We ran hybrid DFT (HSE06) on La substituting for Ba (La_Ba) in B6Ba (Pm-3m, cubic) (1 in every 8 substituted) and found that its calculated HOMO-LUMO energy gap ΔEHL is 0.000 eV. When the (100) surface of anti-B-sesquioxide-type Mg3N2 (C2/m) (15.3 Å film) is calculated with HISS, the calculated minimum direct band gap is 2.099 eV. As measured, bulk Mg3N2 (Ia-3) has a band gap of 2.8 eV. When the (10-10) surface of V2FePt6 (P-62m) (19.1 Å film) is calculated with DFT-PBEsol (remark: not the ground state; doubtful: the cells may be in different spin or electronic states, so their differences needn't come from the stated change), the WF is 5.2 eV. When ZrP2O6F2 (P-3m1) is calculated with DFT (r2SCAN) (remark: doubtful), the orientationally averaged effective hole mass (harmonic average) is 2.250 mₑ. When the AlCo2Ga(1 1 0) surface (Fm-3m, cubic) (film 4.0 angstroms in thickness) is calculated with r²SCAN+SOC, the total magnetic moment per atom is 0.7 μB per atom. When the C4MoTi2Zr(11-20) surface (R3m, rhombohedral) (film 4.7 angstroms in thickness) is calculated with PBEsol+DMFT, the maximum dynamically screened moment of a d shell in the paramagnetic state is 0.126 Bohr magnetons, the largest equal-time local magnetic moment of any d shell is 1.734 Bohr magnetons and the quasiparticle mass enhancement is 1.066. We ran hybrid DFT (HSE06) on Si substituting for As in InAl2P2As (P63mc) (1 in 8) (remark: doubtful: it includes the strain energy of another functional's geometry) and found that its substitution energy is 1.8 eV. When the Al3InP2Sb2(11-20) surface (P3m1, trigonal) (film 6.3 angstroms in thickness) is calculated with DFT (r2SCAN), the surface energy γ is 0.6 J/m2. When B2Ni3Pt (Fmm2, orthorhombic) is calculated with DFT-PBEsol, the electronic DOS in a window of about ±0.4 eV centered on the Fermi energy is 0.602 states/eV per atom. When Ti substituting for vanadium (Ti_V) in L12 Ir3V (1 in every 8 substituted) is calculated with DFT-PBEsol, the substitution energy is -1.1 eV. We ran DFT (r2SCAN) on a neutral Sc vacancy (next to 2 As, 3 Bi and 1 Sb) in Sc4AsSbBi2 (P2/m) (32-atom cell, from the pure elements) and found that its ΔEf is 3.7 eV. We ran hybrid DFT (HSE06) on Au substituting for Sn (Au_Sn) in L12 Pt3Sn (Pm-3m, cubic) (1 in every 8 substituted) and found that its electronic DOS in a window of about ±0.4 eV centered on the Fermi energy is 0.393 states/eV per atom. We ran MS0 on Hf6La7Y (Amm2, orthorhombic) and found that its formation energy from the elements is 0.2 eV per atom. We ran r²SCAN+D3(BJ) on MoPdSe6Zr (Cm, monoclinic) and found that its V/N is 22 Å3/atom. When LaSeCl (Pnma) is calculated with DFT-PBEsol, the calculated widest band gap in the vicinity of the Fermi level is 1.141 eV and the calculated HOMO-LUMO energy gap ΔEHL is 1.141 eV. We ran MS-B86bl on the (001) surface of Mg2NF (I41/amd) (5.0 Å film) and found that its calculated minimum direct band gap is 1.883 eV.